First-principles data

According to DFT (PBEsol), tetragonal Cu2MgSiTe4 (I-4) (remark: without LO-TO splitting) has an ω_max(Γ) of 329 cm^-1.

According to DFT-LDA, Cu2VS4 (P-42m) (+1.6% biaxial strain in the (001) plane) has an atomic volume of 19.3 A^3/atom.

According to DFT (PBEsol), triclinic AlInGa2S4Se2 (P1) (+1.6% uniaxial strain along [010]) has an energy relative to the unstrained structure of 0.764 meV atom⁻¹ and a uniaxial stress σ (positive in tension) of 0.653 GPa.

According to HSE06 hybrid DFT, tetragonal cesium ytterbium chloride Cs2YbCl4 (I4/mmm) (+1.5% biaxial strain in the (001) plane, other dimensions held) has a lowest zone-center optical phonon frequency (negative if imaginary) of 26.50 cm^-1.

At the HSE06 hybrid DFT level, tetragonal ZnAl2Se4 (zinc aluminum selenide) (I-42m) (-1% biaxial strain in the (110) plane) shows a lowest zone-center optical phonon frequency (negative if imaginary) of 90.72 cm^-1.

According to DFT (PBEsol), Mg2Pt3As (R-3m) (on the lattice of Mg2Ni3As) has a lowest zone-center optical phonon frequency (negative if imaginary) of -91.51 cm^-1.

At the r2SCAN+D3(BJ)+SOC level, stannite-type copper cadmium tin selenide (+4.5% uniaxial strain along [001]) shows an atomic volume of 24.3 A^3/atom. Experimentally, unstrained Cu2CdSnSe4 (I-42m) has a volume of 24.26 Å³/atom (diffraction).

At the r2SCAN+SOC level, monoclinic tungsten vanadium nitride WV2N (C2/m) shows an average DOS within approximately ±0.2 eV of the Fermi level of 0.658 states/eV per atom and an average Fermi velocity of 3.864 10⁵ m/s.